| compound | space group | system | method | result | lab value |
|---|---|---|---|---|---|
| trigonal Zr2HfO6 | P-3m1, No. 164 | at the lattice parameters of Zr2TiO6 | PBE | calculated energy band gap 3.52 eV | - |
| hexagonal TiMoTe4 | P-6m2, No. 187 | -1.5% equibiaxial strain in (0001) | rev-vdW-DF2 | lattice parameter along the a axis 3.582 Å; c-axis lattice parameter 14.01 Å; crystallographic density Dx 6.981 g/cm^3; nearest-neighbor distance averaged over all atoms 2.753 Å; shortest Mo–X distance (X in the first shell) 2.744 Å; largest Mo–ligand distance in the first coordination shell 2.744 Å | - |
| delta′-dititanium nitride | - | - | PBE | cell volume per atom 12.8 A^3/atom | volume 12.58 Å³/atom (diffraction) |
| triclinic ordered Sn0.125Ge0.125Si0.75 | P1, No. 1 | P1-type order, 56% pairs of dissimilar atoms | PBE | crystallographic density Dx 3.320 g/cm^3; nearest-neighbor distance averaged over all atoms 2.401 Å; lattice parameter along the a axis 7.986 Å; b-axis lattice constant 8.925 Å; c-axis lattice parameter 8.930 Å | - |
| trigonal ordered Cd0.5Zn0.5S | P3m1, No. 156 | P3m1-type order, 12% pairs of dissimilar atoms | PET-MAD-S 1.6 (machine-learned potential) | E_f -0.89 eV/atom | - |
| monoclinic Hf2TiVO8 | P2/m, No. 10 | - | rSCAN | magnetic moment 0.08 μ_B/atom | - |
| TiSi3O8 | I-42d | I212121 order | r2SCAN | crystallographic density Dx 1.956 g/cm^3; nearest-neighbor distance averaged over all atoms 1.624 Å; lattice parameter along the a axis 7.604 Å; c-axis lattice parameter 15.28 Å | - |
| orthorhombic zinc silicon nitride | Pna2_1, No. 33 | [100] axis strained by +1.5%, remaining dimensions unchanged | optB88-vdW | direction-averaged hole mass mh (harmonic mean) 1.171 mₑ; strain-induced change in total energy 2.425 meV/atom; uniaxial stress σ (positive in tension) 5.223 GPa | - |
| BaSrTi2O6 | P4/mmm | - | r2SCAN | calculated Eg (direct) 2.343 eV | BaSrTi2O6 (alloy, Pm-3m): smallest direct gap 3.96 eV (film, optical transmittance) |
| monoclinic Os2P2NF | Pc, No. 7 | - | PBE | cell volume per atom 13.3 A^3/atom | - |
| alpha-thorium disilicide | - | - | r2SCAN+SOC | E_f -0.62 eV/atom | formation enthalpy -42 kcal/mol, or -0.607 eV/atom (Cc (tetragonal, α), 298 K) |
| monoclinic BaBiO3 | C2/m | +1% uniaxial strain along [010], other dimensions held | r2SCAN | nearest-neighbor distance averaged over all atoms 2.264 Å; shortest Bi–X distance (X in the first shell) 2.129 Å; largest Bi–ligand distance in the first coordination shell 2.308 Å | - |